Simulation summary

Ag3Sb in No. 221 by PET-MAD-S 1.6 (machine-learned potential) => shear modulus (Hill average) 21.83 GPa, Young's modulus (Hill average) 61.03 GPa, elastic constant C11 129.3 GPa, elastic constant C12 85.12 GPa, elastic constant C44 21.64 GPa
ScLaO3 in No. 156 by r2SCAN+rVV10 => hole mass (harmonic mean over directions) 1.984 m_e
naquite (FeSi), -4.5% [111] uniaxial strain, lateral dimensions fixed by HSEsol (remark: doubtful: the step to a band edge, which was taken from another method's bands, may not hold here) => calculated smallest direct gap 1.252 eV [experiment: unstrained FeSi (cubic FeSi (B20), P213): smallest direct gap = 0.07 eV (single crystal, 7 K, spectroscopic ellipsometry)]
MnCl2 in No. 12, -1% equibiaxial strain in (001) by LDA => mean electron mass 1.78 electron masses